Simulation summary

| compound | symmetry | case | functional | remark | result | measured |
|---|---|---|---|---|---|---|
| ordered In0.5Al0.5N | P3m1, trigonal | - | PET-OMat-S (machine-learned potential) | - | single-crystal elastic constant C44 61.89 GPa; ν_H 0.287; hardness (Vickers, empirical estimate) 11.09 GPa; longitudinal acoustic velocity (polycrystalline average) 6.797 km/s; shear sound speed (polycrystalline) 3.717 km/s; Debye temperature from elastic constants 521.4 K | - |
| calcium palladium phosphide CaPd2P2 | I4/mmm, tetragonal | +3% isotropic strain within the (001) plane | r2SCAN | - | volume per atom 17.3 Å^3/atom | - |
| ScGaN2 | P3m1 | on the lattice of ScAlN2 | PBE | - | lowest optical-branch frequency at the BZ center (negative for an imaginary mode) 143.7 1/cm | - |
| Au-Cu-Al compound AuCuAl4 | Cccm, orthorhombic | - | PBEsol | - | density of states within about 0.4 eV of the Fermi energy 0.351 states/eV per atom | - |
| Fe-Co-Ni compound Fe2Co3Ni3 | P-4m2, tetragonal | -1.6% isotropic strain within the (001) plane | PBEsol | - | net magnetic moment μ 1.49 μB per atom | - |
| ordered Sn0.5Ge0.5O2 | Cmmm, orthorhombic | -2% isotropic strain within the (001) plane | PBEsol | - | longest Sn–neighbour distance in the first coordination sphere 2.036 angstrom; out-of-plane strain ε_⊥ for the (001) orientation 1.519 % | - |
| hafnium molybdenum oxide HfMoO4 | P4/mmm, tetragonal | - | r2SCAN | not the ground state | net magnetic moment μ 0.33 μB per atom | - |
| ZrTaCSi | R3m, rhombohedral | - | PBE | - | density of states within about 0.2 eV of the Fermi energy 0.640 states/eV per atom; mean carrier speed at the Fermi energy 4.071 10⁵ m/s | - |
| hafnium zirconium sulfide HfZr2S6 | Immm, orthorhombic | - | PBEsol | - | density of states within about 0.2 eV of the Fermi energy 0.203 states/eV per atom | - |
| ordered Al0.5Ga0.5N | R-3m, rhombohedral | constrained to the ScGaN2 lattice | PBE | - | theoretical bandgap energy 0.90 eV | - |
| scandium aluminum oxide ScAlO3 | R-3, rhombohedral | - | WC | - | volume per atom 10.1 Å^3/atom | ScAlO3 (Pnma): volume 9.30 Å³/atom (diffraction) |
| Cd6S3Se2Te | P3m1, trigonal | -0.75% isotropic strain within the (0001) plane | PBE | - | theoretical bandgap energy 0.00 eV | - |
| sodium bismuth titanium oxide NaBiTi2O6 | P4mm, tetragonal | +1.5% isotropic strain within the (001) plane | SevenNet-l3i5+D3(BJ) (machine-learned potential) | - | volume per atom 12.3 Å^3/atom | - |
| FeCo7 | P4/mmm | +3.38% shear strain between [110] and [001] | SevenNet-l3i5 (machine-learned potential) | - | energy difference ΔE with respect to the unstrained lattice 6.537 meV atom⁻¹; σ_shear 5.657 GPa | - |
| ordered In0.25Al0.25Ga0.5As0.5Sb0.5 | Pm, monoclinic | - | PBEsol | - | lattice parameter along the a axis 6.948 angstrom; b-axis lattice constant 4.238 angstrom; cell parameter along the c axis 7.333 angstrom; density ρ 5.188 g/cm^3; average nearest-neighbor distance 2.530 angstrom; β angle of the conventional unit cell 90.03 deg | - |
| Ti-Pt-Al compound TiPtAl2 | Fm-3m, cubic | - | EAM (force field) | - | single-crystal elastic constant C11 75.47 GPa; single-crystal elastic constant C12 107.1 GPa; single-crystal elastic constant C44 47.59 GPa | - |
| Al3P2As | P3m1, trigonal | - | LDA | - | ΔH_f -0.58 eV per atom | - |
| Zn4GeSi3Sb8 | P-4 | - | r2SCAN | doubtful: it includes the strain energy of another functional's geometry | ΔH_f -0.02 eV per atom | - |
| In2Ge4O11 | P-1 | - | r2SCAN+D3(BJ) | - | volume per atom 15.6 Å^3/atom | - |
| Ge2Bi2Se2Te3 | Cm, monoclinic | - | optB88-vdW | - | theoretical minimum direct band gap 0.297 eV | - |
| PbSnP2 | R3m | - | r2SCAN | doubtful: it includes the strain energy of another functional's geometry | ΔH_f 0.03 eV per atom | - |
| barium titanium tin oxide Ba2TiSnO6 | P4/mmm, tetragonal | -1% isotropic strain within the (001) plane | PBE | - | effective mass of electrons 0.29 m_e | - |
| AlNO4 | P3121, trigonal | sheared by +1.5% between the [0001] and [1-100] axes | r2SCAN | doubtful | harmonic mean of the directional hole effective masses 6.310 m_e | - |
| ordered GaSe0.5S0.5 | - | nanosheet, in-plane strain: +1%, biaxial | PET-OMat-S (machine-learned potential) | without LO-TO splitting | top zone-centre optical mode 314 1/cm | - |
| tantalum aluminum nitride TaAlN | P4/nmm, tetragonal | - | PBEsol | - | density ρ 9.463 g/cm^3; average nearest-neighbor distance 2.297 angstrom; lattice parameter along the a axis 2.931 angstrom; cell parameter along the c axis 9.065 angstrom; Al-site bond distance averaged over the first neighbor shell 2.616 angstrom | - |
| Co-Ni-Pd-Zn compound Co3Ni3PdZn | P4mm, tetragonal | -0.5% isotropic strain within the (110) plane | CHGNet 0.3.0 (machine-learned potential) | - | energy difference ΔE with respect to the unstrained lattice 0.273 meV atom⁻¹; average in-plane stress (σ_xx + σ_yy)/2 (tensile > 0) -0.704 GPa | - |
| rubidium yttrium chromium oxide RbYCr2O6 | P4/mmm, tetragonal | ε_[100] = -2.4%, uniaxial | HSEsol | - | net magnetic moment μ 0.40 μB per atom | - |
| MnAs | Pnma | - | optB88-vdW | - | net magnetic moment μ 0.88 μB per atom | MnAs (phase not stated): saturation moment per atom 1.7 μB (extrapolated to 50 at.% As and 0 K) |
| ordered Ba0.5Sr0.5TiO3 | Cm, monoclinic | - | PBEsol | - | theoretical minimum direct band gap 2.343 eV | Ba0.5Sr0.5TiO3 (alloy, Pm-3m): smallest direct gap 3.96 eV (film, optical transmittance) |
| Bi2SbSe3 | P3m1 | +1% biaxial strain in the (0001) plane | PBE+D3(BJ) | - | energy difference ΔE with respect to the unstrained lattice 1.392 meV atom⁻¹; average in-plane stress (σ_xx + σ_yy)/2 (tensile > 0) 0.787 GPa | - |
| Sr-Ga-In compound SrGa2In2 | Imm2, orthorhombic | - | PET-MAD-S 1.6 (machine-learned potential) | - | volume per atom 25.0 Å^3/atom | - |
| Pb2TiSnO6 | Pmm2 | - | PBE | - | longest Pb–neighbour distance in the first coordination sphere 2.891 angstrom | - |